{"compound": "spinel HgIn2S4", "system": "using the r²SCAN-relaxed structure", "method": "G0W0@r²SCAN", "calculated least direct gap [eV]": 1.81, "lab value": "smallest direct gap 1.75 eV (optical reflection)"}
{"compound": "orthorhombic SiSe2", "space_group": "Ibam", "method": "BLYP", "remark": "it relaxed far from the starting structure", "calculated least direct gap [eV]": 2.67}
{"compound": "cubic Cl3CsPb", "system": "using the r2SCAN-rVV10 relaxed structure", "method": "PBE0", "calculated least direct gap [eV]": 3.29}
{"compound": "Sb2O5", "space_group": "C2/c", "method": "AM05", "calculated least direct gap [eV]": 0.77}
{"compound": "stolzite (O4PbW)", "method": "HSE06", "calculated least direct gap [eV]": 4.70, "lab value": "band gap 4.7 eV (thermoluminescence and photocurrent)"}
{"compound": "NaCl-type IRb", "method": "r²SCANh", "calculated least direct gap [eV]": 5.00, "lab value": "band gap 6.1 eV (rocksalt)"}
{"compound": "In(OH)3", "space_group": "R-3", "system": "on the r2SCAN structure", "method": "PBE0", "calculated least direct gap [eV]": 5.49, "lab value": "In(OH)3 (Im-3): band gap 5.17 eV"}
{"compound": "Se5SnSr2", "space_group": "P21212", "system": "using the r2SCAN-rVV10 relaxed structure", "method": "HSE06 with spin-orbit coupling", "calculated least direct gap [eV]": 1.78}
{"compound": "FeO4V2", "space_group": "Fd-3m", "method": "r²SCAN+rVV10", "calculated least direct gap [eV]": 0.47}
{"compound": "marcasite FeTe2", "method": "rVV10", "calculated least direct gap [eV]": 0.59}
{"compound": "GaNdO3", "space_group": "Pnma", "method": "r²SCAN0", "remark": "4f levels left out", "calculated least direct gap [eV]": 7.18, "lab value": "smallest direct gap 6.29 eV (generalized ellipsometry)"}
{"compound": "Cs2I6Te", "space_group": "Fm-3m", "system": "using the r2SCAN-rVV10 relaxed structure", "method": "B3LYP", "calculated least direct gap [eV]": 2.52}
{"compound": "Cu3KS2", "space_group": "C2/m", "system": "using the r²SCAN-relaxed structure", "method": "HSE06 with spin-orbit coupling", "calculated least direct gap [eV]": 1.62, "lab value": "band gap 1.46 eV (powder, UV-vis absorption)"}
{"compound": "CuHgO6Se2", "space_group": "P21/c", "method": "r²SCAN+D4", "calculated least direct gap [eV]": 1.72}
{"compound": "anatase TiO2", "space_group": "I41/amd", "method": "vdW-DF2", "calculated least direct gap [eV]": 2.32, "lab value": "smallest direct gap 3.5 eV (anatase)"}
{"compound": "BeTe", "space_group": "F-43m", "method": "MS2", "calculated least direct gap [eV]": 4.08, "lab value": "smallest direct gap 4.2 eV"}
{"compound": "zinc-blende GaAs", "space_group": "F-43m", "method": "r²SCAN+D3", "calculated least direct gap [eV]": 1.08, "lab value": "band gap 1.43 eV (zincblende)"}
{"compound": "Nowotny–Juza CdLiP", "system": "using the r²SCAN-relaxed structure", "method": "QSGW", "calculated least direct gap [eV]": 1.65, "lab value": "band gap 1.3 eV (half-Heusler)"}
{"compound": "CsSe3YZn", "space_group": "Cmcm", "method": "r²SCANh", "calculated least direct gap [eV]": 3.23, "lab value": "band gap 2.29 eV (orthorhombic, single crystal, (001) face)"}
{"compound": "In4Te3", "space_group": "Pnnm", "method": "r²SCAN+D4", "calculated least direct gap [eV]": 0.35, "lab value": "band gap 0.48 eV (In4Se3 type, orthorhombic, direct)"}
{"compound": "CsIO3", "space_group": "R3m", "system": "using the r²SCAN-relaxed structure", "method": "G0W0@HSE06", "calculated least direct gap [eV]": 5.85, "lab value": "band gap 4.2 eV (powder)"}
{"compound": "FeLa4Sb2Se10", "space_group": "Pbcm", "method": "HSEsol", "calculated least direct gap [eV]": 1.66}
{"compound": "CsO12Se2Ta3", "space_group": "P-3m1", "method": "rVV10", "calculated least direct gap [eV]": 2.55}
{"compound": "CsPbI2Br", "space_group": "Pnma", "method": "PBEsol", "calculated least direct gap [eV]": 1.70}
{"compound": "CaP2Zn2", "space_group": "P-3m1", "method": "r²SCANh", "calculated least direct gap [eV]": 1.96}
{"compound": "NiO", "space_group": "Fm-3m", "system": "on the r2SCAN+U structure", "method": "r²SCAN0", "calculated least direct gap [eV]": 6.46, "lab value": "NiO (R-3m): band gap 4.0 eV (powder, O K-edge x-ray emission and absorption)"}
{"compound": "Nd4InSbS9", "space_group": "P43212", "system": "on the r2SCAN structure", "method": "HLE17", "remark": "4f levels left out", "calculated least direct gap [eV]": 2.70}
{"compound": "CaF2", "space_group": "Fm-3m", "method": "B3LYP", "calculated least direct gap [eV]": 9.76, "lab value": "smallest direct gap 11.7 eV (fluorite, single crystal, Γ15-Γ1 interband transition, above exciton peak, reflection spectra)"}
{"compound": "NiPS3", "space_group": "C2/m", "method": "AM05", "remark": "it relaxed far from the starting structure", "calculated least direct gap [eV]": 0.58, "lab value": "optical gap 1.8 eV (roughly, the onset of absorption above weak d–d peaks, between 10 and 400 K, by spectroscopic ellipsometry, on a single crystal)"}
{"compound": "NiO4W", "space_group": "P2/c", "system": "using the r2SCAN+U-optimized structure", "method": "mBJ", "calculated least direct gap [eV]": 3.59, "lab value": "NiO4W (P2/c): smallest direct gap 3.0 eV (nanostructure, UV-Vis-NIR absorbance)"}
{"compound": "CsDyZnTe3", "space_group": "Cmcm", "system": "on the r2SCAN+rVV10 structure", "method": "DD-RSH-CAM", "remark": "4f levels left out", "calculated least direct gap [eV]": 2.49, "lab value": "band gap 2.12 eV (orthorhombic, approximate)"}
{"compound": "wurtzite CdS", "space_group": "P63mc", "system": "using the r2SCAN-rVV10 relaxed structure", "method": "r²SCAN0", "calculated least direct gap [eV]": 3.15, "lab value": "band gap 2.42 eV (hexagonal)"}